hexagonal K2SiH6 (potassium hexahydridosilicate) (space group P6_3mc, hexagonal) / r²SCAN (remark: without LO-TO splitting) / highest phonon wavenumber at q = 0 (without LO–TO splitting): 1819 cm^-1 [experiment: K2SiH6 (Fm-3m): highest zone-centre phonon = 1739 cm⁻¹ (powder, Raman)]
Ba7B16O31 (space group C2) / r²SCAN (remark: without LO-TO splitting) / highest phonon wavenumber at q = 0 (without LO–TO splitting): 1565 cm^-1
hexagonal Li3LaO3 (space group P6_3/mmc, hexagonal) / HSE06 (remark: without LO-TO splitting) / highest phonon wavenumber at q = 0 (without LO–TO splitting): 882 cm^-1
rhombohedral NaSnBr3 (sodium tin bromide) (space group R3c, rhombohedral) / r2SCAN+rVV10 (remark: without LO-TO splitting) / highest phonon wavenumber at q = 0 (without LO–TO splitting): 177 cm^-1
monoclinic Na2LiF3 (space group C2/m, monoclinic) / r²SCAN (remark: without LO-TO splitting) / highest phonon wavenumber at q = 0 (without LO–TO splitting): 412 cm^-1
tetragonal InSn2I5 (space group I4/mcm, tetragonal) / r2SCAN+rVV10 (remark: without LO-TO splitting) / highest phonon wavenumber at q = 0 (without LO–TO splitting): 137 cm^-1
NaLi2Sb (space group Imm2) / r²SCAN (remark: without LO-TO splitting) / highest phonon wavenumber at q = 0 (without LO–TO splitting): 354 cm^-1
tetragonal Na2TlAlTe4 (space group I-42m, tetragonal) / r2SCAN+rVV10 (remark: without LO-TO splitting) / highest phonon wavenumber at q = 0 (without LO–TO splitting): 299 cm^-1
monoclinic PbDy2Si2S8 (space group C2/c, monoclinic) / r²SCAN (remark: without LO-TO splitting) / highest phonon wavenumber at q = 0 (without LO–TO splitting): 555 cm^-1
orthorhombic KLu2F7 (space group Cmmm, orthorhombic) / r2SCAN+rVV10 (remark: without LO-TO splitting) / highest phonon wavenumber at q = 0 (without LO–TO splitting): 548 cm^-1
NaZn4P3 (space group R-3m) / r²SCAN (remark: without LO-TO splitting) / highest phonon wavenumber at q = 0 (without LO–TO splitting): 333 cm^-1
hexagonal KCuSe (space group P6_3/mmc, hexagonal) / r2SCAN+rVV10 (remark: without LO-TO splitting) / highest phonon wavenumber at q = 0 (without LO–TO splitting): 197 cm^-1
orthorhombic PbGeS2 (space group Pmc2_1, orthorhombic) / r2SCAN+rVV10 (remark: without LO-TO splitting) / highest phonon wavenumber at q = 0 (without LO–TO splitting): 340 cm^-1
tetragonal NaSbBr2F4 (space group P4_2/m, tetragonal) / r²SCAN (remark: without LO-TO splitting) / highest phonon wavenumber at q = 0 (without LO–TO splitting): 598 cm^-1
cubic CsNaHfF6 (space group F-43m, cubic) / r²SCAN (remark: without LO-TO splitting) / highest phonon wavenumber at q = 0 (without LO–TO splitting): 583 cm^-1
SrZnOS (space group P63mc) / r²SCAN (remark: without LO-TO splitting) / highest phonon wavenumber at q = 0 (without LO–TO splitting): 618 cm^-1
orthorhombic PbSiTe3 (space group Cmc2_1, orthorhombic) / r2SCAN+rVV10 (remark: without LO-TO splitting) / highest phonon wavenumber at q = 0 (without LO–TO splitting): 371 cm^-1
rhombohedral PbHgSnTe3 (space group R3m, rhombohedral) / r2SCAN+rVV10 (remark: without LO-TO splitting) / highest phonon wavenumber at q = 0 (without LO–TO splitting): 153 cm^-1
tetragonal KBiF4 (space group P4/mmm, tetragonal) / r2SCAN+rVV10 (remark: without LO-TO splitting) / highest phonon wavenumber at q = 0 (without LO–TO splitting): 376 cm^-1
triclinic Nd2W2O7(TeO3)2 (space group P-1, triclinic) / r²SCAN (remark: without LO-TO splitting) / highest phonon wavenumber at q = 0 (without LO–TO splitting): 946 cm^-1
rhombohedral LuGaF6 (space group R-3, rhombohedral) / r²SCAN (remark: without LO-TO splitting) / highest phonon wavenumber at q = 0 (without LO–TO splitting): 636 cm^-1
orthorhombic MoO3 (molybdenum(VI) oxide) (space group Pmc2_1, orthorhombic) / r2SCAN+rVV10 (remark: without LO-TO splitting) / highest phonon wavenumber at q = 0 (without LO–TO splitting): 1021 cm^-1 [experiment: MoO3 (orthorhombic alpha, Pnma): highest zone-centre phonon = 996 cm⁻¹ (300 K, micro-Raman)]
rhombohedral BaTiO3 (space group R3m) / PBEsol (remark: without LO-TO splitting) / highest phonon wavenumber at q = 0 (without LO–TO splitting): 517 cm^-1 [experiment: highest zone-centre phonon = 522 cm⁻¹ (single crystal, Raman scattering)]
tetragonal LiBF4 (lithium tetrafluoroborate) (space group I4_1/amd, tetragonal) / r²SCAN (remark: without LO-TO splitting) / highest phonon wavenumber at q = 0 (without LO–TO splitting): 1094 cm^-1
orthorhombic K2TlCl3 (space group Cmmm, orthorhombic) / r2SCAN+rVV10 (remark: without LO-TO splitting) / highest phonon wavenumber at q = 0 (without LO–TO splitting): 163 cm^-1
PbO (space group P21/m) / r2SCAN+rVV10 (remark: without LO-TO splitting) / highest phonon wavenumber at q = 0 (without LO–TO splitting): 456 cm^-1
monoclinic Lu3GaZr2F20 (space group C2/c, monoclinic) / r²SCAN (remark: without LO-TO splitting) / highest phonon wavenumber at q = 0 (without LO–TO splitting): 666 cm^-1
triclinic Nb2O5 (niobium(V) oxide) (space group P1, triclinic) / r²SCAN (remark: without LO-TO splitting) / highest phonon wavenumber at q = 0 (without LO–TO splitting): 1012 cm^-1 [experiment: Nb2O5 (H, P2/m): highest zone-centre phonon = 995 cm⁻¹ (298 K)]
orthorhombic CaBr2 (calcium bromide) (space group Pnma, orthorhombic) / r²SCAN (remark: without LO-TO splitting) / highest phonon wavenumber at q = 0 (without LO–TO splitting): 206 cm^-1
orthorhombic CdSO4 (cadmium sulphate) (space group Cmcm, orthorhombic) / r2SCAN+D4 (remark: without LO-TO splitting) / highest phonon wavenumber at q = 0 (without LO–TO splitting): 1237 cm^-1
rhombohedral YGaS2 (space group R-3m, rhombohedral) / r2SCAN+rVV10 (remark: without LO-TO splitting) / highest phonon wavenumber at q = 0 (without LO–TO splitting): 265 cm^-1
KAsBr6 (space group R-3) / r2SCAN+rVV10 (remark: without LO-TO splitting) / highest phonon wavenumber at q = 0 (without LO–TO splitting): 212 cm^-1